rhombohedral Sr3MgIrO6 (space group R-3c)
functional: DFT (r2SCAN)
formation energy from the elements: -2.50 eV/atom

YIn3O6 (space group Ia-3)
functional: DFT (r2SCAN)
volume per atom: 13.6 Å³ per atom

rhombohedral Ga3Te2 (space group R3m)
functional: r2SCAN+rVV10
mass density: 4.54 g/cm³
signed distance to the hull of all other phases (positive above): 232 meV atom⁻¹
atomisation energy per atom: 2.92 eV/atom

tetragonal ordered K0.5Na0.5Ba0.75Sr0.25Ir3Ge3 (space group P4mm), (001) slab
functional: DFT (r2SCAN)
surface energy σ: 0.15 J m-2

orthorhombic Cr2(OH)3Cl3 (space group Fdd2)
functional: r2SCAN+U
mass density: 2.82 g/cm³
signed distance to the hull of all other phases (positive above): 50 meV atom⁻¹

orthorhombic (NH4)4P4O12 (space group Cmce)
functional: r2SCAN+rVV10
magnetization M: 0.00 μB/atom

tetragonal V2AgAl (space group P4/nmm)
functional: DFT (r2SCAN)
formation energy from the elements: -0.16 eV/atom

palmierite-type barium orthovanadate
functional: hybrid DFT (HSE06)
calculated energy band gap: 5.39 eV
experiment: band gap = 3.8 eV (powder, diffuse reflectance)

tetragonal Ti3W5Ru2 (space group P4/mmm), (111) slab
functional: DFT (r2SCAN)
surface energy σ: 3.27 J m-2

rhombohedral ordered HfNbMn3Ga0.5Al0.5 (space group R3m), (02-21) slab
functional: DFT (r2SCAN)
surface energy σ: 2.19 J m-2

cubic Sc46Ta15Ag47 (space group Fm-3m)
functional: DFT (r2SCAN)
formation energy from the elements: -0.14 eV/atom

orthorhombic CdGaSbSe (space group Pmn2_1)
functional: r2SCAN+rVV10
volume per atom: 28.4 Å³ per atom

hexagonal CaAuAs (space group P6_3/mmc)
functional: r2SCAN+rVV10
magnetization M: 0.00 μB/atom

Y3Sc(OH)12 (space group Pm)
functional: vdW-DF3-opt2
formation energy from the elements: -2.04 eV/atom

Hg2TeI2 (space group I-42d)
functional: r2SCAN+rVV10
formation energy from the elements: -0.18 eV/atom

tetragonal Ti3Rh2 (space group P4/mmm)
functional: DFT (r2SCAN)
first-step gravimetric H2 capacity: 0.58 %

Mg3BiAs2P (space group P-3m1)
functional: r2SCAN+rVV10
formation energy from the elements: -0.54 eV/atom

TiV3N4 (space group Cmmm), no spin
functional: DFT (r2SCAN)
mass density: 6.04 g/cm³
atomisation energy per atom: 6.08 eV/atom
electronic density of states at the Fermi level N(EF): 0.707 per eV per atom

triclinic Zr2TiO6 (space group P-1)
functional: DFT (r2SCAN)
mass density: 5.33 g/cm³
signed distance to the hull of all other phases (positive above): 14 meV atom⁻¹
atomisation energy per atom: 7.27 eV/atom

tetragonal Ba2MoN2 (space group I4/m)
functional: DFT (r2SCAN)
formation energy from the elements: -0.64 eV/atom

tetragonal SrMn2SiAs (space group I4mm), (103) slab
functional: DFT (r2SCAN)
surface energy σ: 0.82 J m-2

monoclinic LiInI4 (lithium tetraiodoindate) (space group P2_1/c)
functional: an optimally tuned hybrid (PBE-based)
short-range HFX fraction αSR (tuned): 45.4 %
mean-square spread of the Wannier orbital chosen for optimal tuning: 2.32 Å²

MnAs2 (space group Pnnm), double counting: fixed, bands: pbesol, kelvin: 600
functional: PBEsol+DMFT at 600 K with a fixed double counting, paramagnetic
energy gap from paramagnetic DMFT: 0.0 eV
DMFT mass enhancement 1/Z: 2.47
DMFT Sommerfeld coefficient per mole of formula units: 25.1 mJ/(mol K²)
largest long-lived local moment along one axis in paramagnetic DMFT: 1.17 μ_B
largest instantaneous local magnetic moment along one axis from DMFT: 2.14 μ_B

Ge2VN4 (space group P63/mmc)
functional: DFT (r2SCAN)
bulk modulus B0: 96 GPa

tetragonal Mn4Ni3PdCu8 (space group P4/mmm)
functional: DFT (r2SCAN)
mass density: 8.65 g/cm³
signed distance to the hull of all other phases (positive above): 70 meV atom⁻¹
atomisation energy per atom: 3.99 eV/atom
electronic density of states at the Fermi level N(EF): 0.26 per eV per atom

monoclinic InSbSe (space group Pm)
functional: the RPA on a reaction (on r2SCAN's orbitals)
energy cost of releasing solid selenium (RPA): 0.82 eV per Se atom

monoclinic NaBiO2 (space group Cc)
functional: r2SCAN+rVV10
mass density: 7.23 g/cm³
signed distance to the hull of all other phases (positive above): 33 meV atom⁻¹
atomisation energy per atom: 3.82 eV/atom

monoclinic YTi4N5 (space group P2_1/m)
functional: DFT (r2SCAN)
magnetization M: 0.00 μB/atom

orthorhombic ordered Sr0.5Ca0.5S (space group Pmmn)
functional: DFT (r2SCAN)
calculated energy band gap: 2.85 eV

triclinic ZrTiO3 (space group P-1)
functional: r2SCAN+U
mass density: 5.08 g/cm³
signed distance to the hull of all other phases (positive above): 104 meV atom⁻¹

TaCO4 (space group R-3)
functional: r2SCAN+rVV10
volume per atom: 14.8 Å³ per atom

rhombohedral Cs2SrCdI6 (space group R3)
functional: hybrid DFT (HSE06)
calculated energy band gap: 3.55 eV